## In1 O7 Sc1 Si2 [C2]
SevenNet-l3i5 (machine-learned potential) results
remark: without LO-TO splitting
top optical phonon: 1102 cm-1

## BiCl3 (bismuth chloride), isolated sheet
GGA-PBE results
remark: without LO-TO splitting
top optical phonon: 241 cm-1

## ordered W0.5Mo0.5RuCo2 [Amm2]
PET-OMat-S (machine-learned potential) results
remark: without LO-TO splitting
top optical phonon: 267 cm-1

## Al2 Ni1 [I4/mmm], shear strain of +4.5% between the [001] and [100] directions
GGA-PBEsol results
remark: without LO-TO splitting
top optical phonon: 452 cm-1

## Cu1 Na1 Se1 [P4/nmm], biaxially strained by +1.6% in the (110) plane
GGA-PBE results
remark: without LO-TO splitting
top optical phonon: 182 cm-1

## CdI2-type hafnium disulfide
PBE+D3(BJ) results
remark: without LO-TO splitting
top optical phonon: 333 cm-1
experimental value: highest zone-centre phonon = 340.2 cm⁻¹ (1T, 300 K, Raman scattering)

## Al3 Ni3 Ta1 Ti1 [R3m]
EAM (force field) results
remark: without LO-TO splitting
top optical phonon: 267 cm-1

## Ag1 Al1 Cl6 Cs2 [Fm-3m]
GGA-PBE results
remark: without LO-TO splitting
top optical phonon: 289 cm-1

## ordered W0.5Mo0.5Se1.75Te0.25 [P3m1]
SevenNet-0+D3(BJ) (machine-learned potential) results
remark: without LO-TO splitting
top optical phonon: 341 cm-1

## Se1 Zr1 [P63/mmc], at the lattice parameters of ZrTe
GGA-PBEsol results
remark: without LO-TO splitting
top optical phonon: 145 cm-1

## NbSe2 (niobium diselenide), isolated sheet, at the lattice parameters of NbS2
PET-OMAD-S (machine-learned potential) results
remark: without LO-TO splitting
top optical phonon: 317 cm-1

## N6 Ta5 W1 [Cm]
PET-OMAD-S (machine-learned potential) results
remark: without LO-TO splitting
top optical phonon: 711 cm-1

## B2 HfRu [Pm-3m]
DFT-LDA results
remark: without LO-TO splitting
top optical phonon: 173 cm-1

## 1T-HfSe2 [P-3m1], +0.75% biaxial strain in the (0001) plane
PBE+D3(BJ) results
remark: without LO-TO splitting
top optical phonon: 217 cm-1

## ordered NiAs0.5Sb0.5 [P-6m2]
MACE-MPA-0 (machine-learned potential) results
remark: without LO-TO splitting
top optical phonon: 260 cm-1

## La2 O9 Ti3 Y1 [P4/mmm]
MACE-MPA-0 (machine-learned potential) results
remark: without LO-TO splitting
top optical phonon: 635 cm-1